| crystal | space group | system | functional | remark | result | experiment |
|---|---|---|---|---|---|---|
| rhombohedral Ti₅Ru₂C₃ | R-3m | neutral Ru(Ti) (site 3 of 3), 40-atom cell, from the pure elements | DFT-PBEsol | - | formation energy 1.44 eV | - |
| rhombohedral SrCa₂TeO₆ | R-3 | H(O), 1 in 18 | hybrid DFT (HSE06) | - | computed widest gap near the Fermi level 2.457 eV; computed gap between filled and empty levels 1.476 eV; net spin moment of the cell 1 μB; largest spin moment on one atom 0.139 μB | - |
| bixbyite In₂O₃ | - | - | DFT-PBEsol | - | formation energy -1.65 eV/atom | formation enthalpy = -925.8 kJ/mol (298 K, Kubaschewski thermochemical tables) |
| tetragonal Mg₄Pd₅Cu (101) | P4/mmm | 12.3 Å film | HSE12 | - | work function 3.62 eV | - |
| MgInCl3 | Pm-3m | Se substituting for Cl, 1 in 24 | r²SCAN+rVV10 | doubtful: the cell's symmetry or starting geometry may have kept it from a lower structure | computed widest gap near the Fermi level 3.015 eV; computed gap between filled and empty levels 0.000 eV | - |
| cubic CaLaAuSn | F-43m | neutral Au(La), 32-atom cell, from the pure elements | MS1 | doubtful: it includes the strain energy of another functional's geometry | formation energy 2.19 eV | - |
| monoclinic Y₃Cu₂Zn₄ (110) | C2/m | 7.9 Å film | DFT (r2SCAN) | - | surface energy 1.29 J/m2 | - |
| hexagonal ScZr₈ (10-10) | P6/mmm | 14.9 Å film | DFT-PBEsol | - | work function 4.24 eV | - |
| Ag6ZnGa | P4/mmm | neutral Zn vacancy, 32-atom cell, from the pure elements | DFT-PBEsol | - | formation energy 0.95 eV | - |
| AsNbO4 | P-1 | Ni substituting for As, 1 in 6 | r²SCAN+rVV10 | - | net spin moment of the cell 3 μB; largest spin moment on one atom 1.660 μB | - |
| tetragonal MgCd₅Te₆ | P-4m2 | As(Te) (site 1 of 3), 1 in 12 | DFT (r2SCAN) | - | lattice constant a 4.566 Å; lattice constant c 19.76 Å; mean distance from the doped site to its 4 nearest neighbours 2.624 Å; change in volume per atom -1.929 % | - |
| Mg2Mo3O8 | P63mc | Bi substituting for Mg (6-fold site), 1 in 4 | DFT-PBEsol | doubtful: this method may have relaxed the cell to another structure than the given one | density of states within about 0.4 eV of the Fermi level 0.128 states/eV per atom | - |
| monoclinic Se₂S | P2₁ | As(Se) (site 2 of 2), 1 in 24 | rVV10 | - | net spin moment of the cell 1 μB; largest spin moment on one atom 0.282 μB | - |
| orthorhombic Sr₄Al₃Ga₃ | Amm2 | - | DFT (r2SCAN) | - | density of states within about 0.4 eV of the Fermi level 0.552 states/eV per atom; shear modulus (Hill average) 27.81 GPa; Young's modulus (Hill average) 67.11 GPa; Poisson's ratio (Hill average) 0.207; longitudinal speed of sound in a polycrystal 4.539 km/s; transverse speed of sound in a polycrystal 2.760 km/s | - |
| ferroelectric LiTaO₃ | R3c | Ga(Ta), 25% Ga | BEEF-vdW | - | net spin moment of the cell 1.999 μB; largest spin moment on one atom 0.521 μB | - |
| monoclinic Ga₃Al₂As₃PSb | C2 | - | MACE-MPA-0+D3(BJ) (machine-learned potential) | - | formation energy -0.31 eV/atom | - |
| monoclinic Sn₄PtS₅Se₅ | Cm | isolated sheet, 2 layers | r²SCAN+D3(BJ) | doubtful | ionization energy 6.25 eV | - |
| Y2CuGa | Fm-3m | (110) surface, 7.4 Å film | optB88-vdW | doubtful: it includes the strain energy of another functional's geometry | surface energy 1.20 J/m2 | - |
| orthorhombic Rb₄Au₂SbBi | Amm2 | - | DFT-PBEsol | - | computed widest gap near the Fermi level 1.061 eV; computed gap between filled and empty levels 1.061 eV | - |
| orthorhombic Ag₂ZnSnS₂Te₂ | Fmm2 | - | CAM-B3LYP | doubtful | computed widest gap near the Fermi level 2.731 eV; computed gap between filled and empty levels 2.731 eV | - |
| rhombohedral La₂Y₃ (11-20) | R-3m | 7.2 Å film | r²SCAN+SOC | - | work function 2.89 eV | - |
| orthorhombic MoPAs (010) | Cmc2₁ | 5.7 Å film | DFT (r2SCAN) | - | work function 4.93 eV | - |
| trigonal Mg₂ScPd₂ (0001) | P-3m1 | 11.0 Å film | hybrid DFT (HSE06) | doubtful: it includes the strain energy of another functional's geometry | surface energy 0.77 J/m2 | - |
| tetragonal MgTiTa (110) | P4/nmm | 9.2 Å film | MS0 | - | density of states within about 0.2 eV of the Fermi level 1.060 states/eV per atom | - |
| orthorhombic Rb₂PdCl₃I | Amm2 | neutral V(Rb), 28-atom cell | PBE0 | - | computed widest gap near the Fermi level 1.635 eV; computed gap between filled and empty levels 1.597 eV; net spin moment of the cell 1 μB; largest spin moment on one atom 0.319 μB | - |
| trigonal Pd₂AgS₃ | P-3m1 | Se(S), 1 in 18 | hybrid DFT (HSE06) | doubtful: it includes the strain energy of another functional's geometry | substitution energy -0.06 eV | - |
| Hf3Pt2PdZnIn2 | Cm | neutral Zn interstitial, 27-atom cell, from the pure elements | vdW-DF2 | doubtful: it includes the strain energy of another functional's geometry | formation energy 3.95 eV | - |
| tetragonal KAgC₂ (110) | P4/mmm | 9.0 Å film | DFT (r2SCAN) | - | surface energy 0.18 J/m2 | - |
| NbCu₂ | - | (110)-oriented film, about 10 Å thick ({100} on the underlying cubic axes) | DFT (r2SCAN) | - | work function 4.25 eV | - |
| rhombohedral InGa₂Al₄N₇ | R3m | S(N) (site 5 of 7), 1 in 21 | MACE-MPA-0 (machine-learned potential) | - | substitution energy 1.84 eV | - |
| monoclinic Hf₂Ta₃Si₄ (010) | P2₁/c | 10.2 Å film | hybrid DFT (HSE06) | - | work function 3.67 eV | - |
| cubic Zr₃N₄ | - | Re(Zr), 1 in 12 | DFT (LDA) | doubtful: it includes the strain energy of another functional's geometry | substitution energy 5.72 eV | - |